Simulation summary

Task: estimate the r2SCAN+U result for Li3FeV4O12 (P1).
Answer: E_f -2.32 eV atom⁻¹

Q: What does r2SCAN+rVV10 give for the (100) face of tetragonal Cd2SiS4 (I-4, No. 82)?
A: The γ_surf is 0.91 J/m^2.

Q: What does DFT-HSE06 give for orthorhombic K3PS4 (Pnma, No. 62)?
A: The theoretical E_gap is 4.03 eV.

Q: What does BSE on r2SCAN give for rhombohedral AlLaO3 (R-3c, No. 167)?
A: The O K-edge linear dichroism is 0.08 Mb and the BSE core-exciton binding energy of the first O K-edge peak is 0.1 eV.

Q: What does r2SCAN+rVV10 give for triclinic Zn3Cu6As4S12 (P1, No. 1)?
A: The E_f is -0.43 eV atom⁻¹.

Q: What does r2SCAN+rVV10 give for orthorhombic In4Te3 (Pnnm, No. 58)?
A: The K_0 is 31 GPa.

Task: estimate the r2SCAN+rVV10 result for orthorhombic SnO (Pca2_1, No. 29).
Answer: mean atomic volume 19.0 Å3/atom
Experimentally, SnO (P4/nmm) has a volume of 17.46 Å³/atom (diffraction).

Task: estimate the DFT-r2SCAN result for HgTeO4 (C2/c).
Answer: net magnetic moment μ 0.00 μB per atom

Q: What does Meep, on r2SCAN give for ε-Al8Fe5 (gap: HSE06)?
A: The mask's best-focus shift between two pitches is 10.6 nm and the contrast for dense lines and spaces on the mask is 90.9 %.

Task: estimate the optB86b-vdW result for trigonal Zn2MgAs2 (P-3m1, No. 164).
Answer: crystal density 5.30 g/cm^3, E_compound − E_competing phases -24 meV atom⁻¹ and DOS at E_F 0.02 per eV per atom

Q: What does r2SCAN+U give for CaMgFe2Ti4O12 (Immm)?
A: The K_0 is 214 GPa.

Q: What does Boltzmann equation in the hybrid HSE06 give for orthorhombic CaGe2O5 (Pbam, No. 55)?
A: The proportion of κ_lat carried by interband phonon tunnelling at 300 K in HSE06 is 6.26 %, the highest-to-lowest directional ratio of lattice thermal conductivity κ_l at 300 K obtained by solving the BTE with HSE06 is 1.52, the lattice thermal conductivity along the least conductive direction at 300 K (BTE, HSE06) is 7.19 W m⁻¹ K⁻¹, the average frequency-normalised phonon broadening at 300 K at the HSE06 level is 1.3 % and the HSE06-BTE ⟨κ_l⟩ at 300 K is 9.66 W m⁻¹ K⁻¹.

Task: estimate the DFT-r2SCAN result for the (100) face of lacunar spinel Nb4GaSe8.
Answer: γ_surf 0.33 J/m^2

Task: estimate the DFT-HSE06 result for Sc3MoO6 (Ia-3).
Answer: mean atomic volume 11.9 Å3/atom

Task: estimate the r2SCAN+U result for orthorhombic Ti2GdNaO6 (Pmn2_1, No. 31) (remark: without scattering by spins).
Answer: lattice thermal conductivity along the a axis at 300 K from the Boltzmann transport equation with r2SCAN+U 4.03 W m⁻¹ K⁻¹, κ_lat,b (300 K, BTE, r²SCAN+U) 3.24 W m⁻¹ K⁻¹, phonon thermal conductivity in the c direction at 300 K from the BTE with r2SCAN+U force constants 3.56 W m⁻¹ K⁻¹, lattice thermal conductivity along the most conductive direction at 300 K (BTE, r2SCAN+U) 4.03 W m⁻¹ K⁻¹ and directionally averaged isotopically pure lattice thermal conductivity κ_lat at 300 K from the Boltzmann transport equation with r²SCAN+U 3.63 W m⁻¹ K⁻¹

Task: estimate the evGW0 from r2SCAN result for tetragonal HgMgSe2 (I-42d, No. 122).
Answer: smallest direct gap from eigenvalue self-consistent GW0 2.12 eV

Task: estimate the r2SCAN+D4 result for monoclinic SbAs3Te6 (P2_1/m, No. 11).
Answer: net magnetic moment μ 0.00 μB per atom

Q: What does DFT-r2SCAN give for tetragonal ZrCa2F8 (P-42_1c, No. 114)?
A: The E_f is -4.15 eV atom⁻¹.

Q: What does DFT-HSE06 give for tetragonal Zn5TeSe4 (I-4m2, No. 119)?
A: The theoretical minimum direct band gap is 2.13 eV.

Q: What does G₀W₀@r2SCAN give for wurtzite GaN (P6_3mc, No. 186)?
A: The theoretical minimum direct gap minus fundamental gap from G0W0, excluding exciton binding is 0.00 eV.

Q: What does DFT-r2SCAN give for orthorhombic ZnHf2N (Cmcm, No. 63)?
A: The net magnetic moment μ is 0.00 μB per atom.

Task: estimate the r2SCAN+rVV10 result for cristobalite-like GeSe2 (I-42d, No. 122).
Answer: net magnetic moment μ 0.00 μB per atom

Task: estimate the r2SCAN+U+rVV10 result for tetragonal Cu2CaO2 (I4_1/amd, No. 141).
Answer: G 35 GPa and E 95 GPa

Q: What does r2SCAN+rVV10 give for orthorhombic Ga2SeS (Pnma, No. 62)?
A: The E_f is -0.72 eV atom⁻¹.

Task: estimate the Boltzmann equation in the hybrid HSE06 result for trigonal Cd4MgO5 (P3m1, No. 156).
Answer: HSE06 BTE fraction of phonon thermal conductivity arising from intermode tunneling at 300 K 2.53 %, highest-to-lowest directional ratio of lattice thermal conductivity κ_l at 300 K obtained by solving the BTE with HSE06 2.06, lattice thermal conductivity along the least conductive direction at 300 K (BTE, HSE06) 6.50 W m⁻¹ K⁻¹, phonon ⟨Γ/ω⟩ at 300 K (HSE06, BTE) 1.07 % and HSE06 lattice thermal conductivity κ_lat at 300 K, averaged over x, y and z 11.1 W m⁻¹ K⁻¹

Task: estimate the r2SCAN+U result for triclinic Ti2Mn3Li3O10 (P-1, No. 2).
Answer: E_f -2.50 eV atom⁻¹

Q: What does r2SCAN+rVV10 give for tetragonal BiInSr (P4/nmm, No. 129)?
A: The crystal density is 6.32 g/cm^3, the E_compound − E_competing phases is 147 meV atom⁻¹, the energy of cohesion is 2.95 eV atom⁻¹ and the DOS at E_F is 0.38 per eV per atom.

Q: What does r2SCAN, static, by perturbation theory give for rhombohedral ZnCdSeS (R3m, No. 160)?
A: The maximum co-polarised NLO coefficient d in the static limit is 39.30 pm/V and the static powder d_eff is 17.60 pm/V.

Q: What does DFT-r2SCAN give for the (011) face of orthorhombic Pt4Ho (Imma, No. 74)?
A: The workfunction is 5.18 eV.

Q: What does GW (G₀W₀@HSE06) give for tetragonal GaHg2AgTe4 (I-42m, No. 121) (start: HSE06)?
A: The theoretical E_gap is 0.76 eV.

Q: What does DFT-r2SCAN give for cubic AlFeRh2 (Fm-3m, No. 225)?
A: The mean atomic volume is 13.3 Å3/atom.

Task: estimate the DFT-r2SCAN result for Zn2SiO4-II.
Answer: G 46 GPa and E 126.2 GPa